Calculated properties

According to r2SCAN, MgBeSi (P4/nmm, no. 129) has a total magnetic moment per atom of 0.0 μB per atom. At the r2SCAN level, Zr3Nb2Ge3B (P63/mcm, no. 193) shows a volume per atom of 17 Å3/atom. At the PBE level, NaB3O5 (C2, no. 5) shows a mass density of 2.34 g/cm3 and an atomisation energy per atom of 6.30 eV/atom. Experiment gives (Na2O)0.25(B2O3)0.75 (alloy, amorphous) a density of 2.266 g/cm³ (annealed glass, batch composition, Archimedes in kerosene). At the HSE06 level, BaCd2(PO4)2 (R-3, no. 148) shows a computed minimum direct energy gap of 4.48 eV. At the r2SCAN+rVV10 level, ordered Bi2Te1.5Se1.5 (Pmn21, no. 31) (ISPIN = 1) shows an E_form of -0.3 eV/atom. According to r2SCAN+U, CoGeF8 (Imm2, no. 44) has a total magnetic moment per atom of 0.0 μB per atom. At the HSE06 level, Cs3Ca2MgBi3 (Pmmn, no. 59) shows a computed minimum direct energy gap of 1.42 eV. According to PBE, A15 Mo3Sn has a volume per atom of 17 Å3/atom. At the r2SCAN level, YMgFeCo (Pmma, no. 51) shows a volume per atom of 19 Å3/atom. According to r2SCAN+U, CrVO4 (P2/c) has a highest magnetic moment on any atom of 2.34 μ_B, a magnetization of 0.00 T and an energy of the lowest non-ferromagnetic order relative to the ferromagnetic state of -3.5 meV per magnetic atom. In experiments on CrVO4 (Cmcm), the ordered moment is 2.1 μB (for Cr, 4.2 K). At the r2SCAN+rVV10 level, Cs2AgUCl6 (Fm-3m, no. 225) (remark: the magnetic order is undecided) shows a total magnetic moment per atom of 0.3 μB per atom. At the r2SCAN+U level, Ba2FeSbO6 (Fm-3m) shows a total magnetic moment per atom of 0.0 μB per atom. According to r2SCAN, Ca2FeO4 (Cmce, no. 64) (remark: the magnetic order is undecided) has a total magnetic moment per atom of 0.5 μB per atom. According to r2SCANh, KBaYCl6 (P-6) has an E_form of -2.7 eV/atom. According to r2SCAN, Sr2ZnWO6 (P21/c) has a computed minimum direct energy gap of 3.61 eV. At the r2SCAN+rVV10 level, GdSF (P4/nmm, no. 129) shows an E_form of -3.4 eV/atom. According to r2SCAN, Rb2AgAuSe2 (P2/m, no. 10) has an E_form of -0.8 eV/atom. At the r2SCAN+rVV10 level, Zr2OsTe2 (P63/mmc, no. 194) shows a volume per atom of 26 Å3/atom. According to DD-r2SCANH with spin-orbit coupling, AgCuS (Cmcm, no. 63) has a computed bandgap of 1.7 eV. Experiment gives AgCuS (room-temperature orthorhombic (beta), Cmc21) a band gap of 0.9 eV (optical diffuse reflectance). At the HSE06 level, rhombohedral Bi2Te3 shows a computed bandgap of 0.8 eV. In experiments on it, the band gap is 0.13 eV (298 K). According to HSE06, Mg2TeO5 (C2/c) has a computed minimum direct energy gap of 4.56 eV. At the r2SCAN+rVV10 level, LaOs2Be2 (I4/mmm, no. 139) shows an E_form of 0.0 eV/atom. At the r2SCAN level, Sr2CuFeO3Se (P4/nmm) shows a computed bandgap of 0.7 eV. According to r2SCAN, ZnIrF7 (Imma, no. 74) has a computed bandgap of 0.8 eV.